First-principles data

Ta2BSe2 (P-3m1) by r2SCAN+rVV10 → volume 18.0 A^3/atom
Pt9Si (Cmmm) by r2SCAN → average 700–1350 nm optical absorption per particle volume for a small spherical nanoparticle in water 2.8 μm² per μm³, average 400–700 nm optical absorption per particle volume for a small spherical nanoparticle in water 15.2 μm² per μm³
Y2ZnN2S (R-3m) by r2SCAN → volume 18.1 A^3/atom
TiO(C2O4) (Imm2) by r2SCAN+D4 → volume 12.8 A^3/atom
CuSbSe2 (copper antimony diselenide) (Cmc21) by r2SCAN+rVV10 → volume 24.3 A^3/atom
KP2N3F2 (P-6) by r2SCAN → net magnetic moment μ 0.00 μ_B/atom
Sr3Sn2GeTe6 (Pm) by rev-vdW-DF2 → volume 34.8 A^3/atom
FePSe (P21/c) by r2SCAN → ΔH_f -0.27 eV atom⁻¹
B2 Mg0.5Hg0.5 by r2SCAN → width of the energy window where the principal components of Re ε differ in sign 0.00 eV, C*_ab 14, L* 97, colour coordinate a* -6, colour coordinate b* 12, minimum ħω_p over polarizations 9.79 eV
Na3PS4 (Pmn21) by r2SCAN+rVV10 → calculated smallest direct gap 3.23 eV [observed: Na3PS4 (P-421c): band gap = 4.05 eV (powder, UV-vis diffuse reflectance)]
rock salt silver chloride by PBE0 → net magnetic moment μ 0.00 μ_B/atom
Cu3Au-type Zr3In by r2SCAN, from the optical spectrum → Drude plasma frequency 3.75 eV
InOI (indium oxyiodide) (Pmmn) by r2SCAN → DOS effective mass of electrons m_de 0.23 m_e, effective electron mass m_n* in the direction of lowest mass 0.20 m_e, heaviest principal electron mass 0.29 m_e, energy separation to the next conduction band at the CBM 2.23 eV, m*_DOS,h 3.57 m_e, minimum eigenvalue of the hole effective-mass tensor 0.39 m_e
Zr2Pd2GaBi (I-42d) by r2SCAN → shear modulus μ 53 GPa, modulus of elasticity in tension 140 GPa
ZrPtSi (Pnma) by r2SCAN → width of the energy window where the principal components of Re ε differ in sign 0.00 eV, C*_ab 4, L* 76, colour coordinate a* 3, colour coordinate b* 3, α_sol (flat surface) 48 %
Sr2In5Al (P4/mmm) by PBEsol → volume 26.1 A^3/atom